[r²SCAN] In2AuBa2 [Amm2]: heat of formation = -0.6 eV atom⁻¹
[r²SCAN] ZrCo2 [P63/mmc]: heat of formation = -0.2 eV atom⁻¹ [experiment: ZrCo2 (Fd-3m): formation enthalpy = -107 kJ/mol (298 K, direct synthesis calorimetry)]
[r²SCAN] ordered Hf0.5Zr1.5SnC [P3m1]: heat of formation = -0.9 eV atom⁻¹
[r2SCAN+U] HfCr2Sr3O9 [C2]: heat of formation = -3.0 eV atom⁻¹
[r²SCAN] Ca2AgAl3 [P63/mmc]: heat of formation = -0.4 eV atom⁻¹
[r²SCAN] VTa2Se4 [C2/m]: heat of formation = -0.9 eV atom⁻¹
[r²SCAN] Zr3Ti3Au2 [Pmm2]: heat of formation = -0.3 eV atom⁻¹
[r²SCAN] SnBaF4 [Amm2]: heat of formation = -3.3 eV atom⁻¹
[r²SCAN] Au9Pd2La3 [Immm]: heat of formation = -0.7 eV atom⁻¹
[r²SCAN] Ga3PdY3Si2 [P-62m]: heat of formation = -0.8 eV atom⁻¹
[r²SCAN] Zn2CoSc3 [P4/mmm]: heat of formation = -0.4 eV atom⁻¹
[r²SCAN] AlMoRh2 [P4/mmm]: heat of formation = -0.7 eV atom⁻¹
[r²SCAN] ZnCm2(SO4)2(TeO3)2 [P-1]: heat of formation = -2.0 eV atom⁻¹
[r2SCAN+rVV10] Ba2NaO [Cmme]: heat of formation = -1.4 eV atom⁻¹
[r2SCAN+rVV10] CuRbICl6 [C2]: heat of formation = -0.9 eV atom⁻¹
[r²SCAN] AgSbOSe [P21]: heat of formation = -0.6 eV atom⁻¹
[r²SCAN] Ti3NS3 [P21/m]: heat of formation = -1.6 eV atom⁻¹
[r2SCAN+rVV10] AgY3S [Pnma]: heat of formation = -1.0 eV atom⁻¹
[r2SCAN+rVV10] VS2Br2 [C2/m]: heat of formation = -0.8 eV atom⁻¹
[r²SCAN] Y2RaSi3O10 [P21/m]: heat of formation = -3.4 eV atom⁻¹
[r²SCAN] MgY3 [Immm]: heat of formation = 0.0 eV atom⁻¹
[r²SCAN] Ga4ZnIr3Sr2 [P-4m2]: heat of formation = -0.5 eV atom⁻¹
[r²SCAN] Sn5Co3Y2 [Cmc21]: heat of formation = -0.3 eV atom⁻¹
[r²SCAN] Cu8Ir [I4/mmm]: heat of formation = 0.0 eV atom⁻¹